DFT results

Crystal  Space group  System  Functional  Magnetization M [μ_B/atom]  experiment
Co2NiIn2  R3m, rhombohedral  -  AM05  0.57  -
Fe4STe3  P4mm  +4.5% biaxial strain in the (001) plane  MGGAC  1.41  -
Ta6CoC3S6  C2/m, monoclinic  -  HSE06  0.11  -
Fe2Pt  Fd-3m  spins up-up-down-down  r²SCAN  0.00  -
CrPt3  I4/mmm, tetragonal  ++−− spin pattern  r²SCAN  0.00  CrPt3 (Pm-3m): net moment = 0.63 μB/atom (from the magnetisation, on an annealed alloy)
Hf4ZrMn5  P4/mmm, tetragonal  FM spin arrangement  v2-sregTM  0.01  -
Co2SbO6  P-31m, trigonal  -  r2SCAN-L  0.11  -
VRu4Ge3  I4/mmm, tetragonal  -  LDA  0.09  -
CaNiO  P4_2/mmc, tetragonal  keeping the CaNiN lattice  r²SCAN  0.00  -
Eu2Zn7Al  P-4m2, tetragonal  -  HSE06  1.45  -
Ba3Mn2FeO9  P3m1, trigonal  ε_biax = -1.5% in the (0001) plane  PBEsol  0.27  -
CuAl2O4 spinel  -  9 GPa  r²SCAN  0.14  -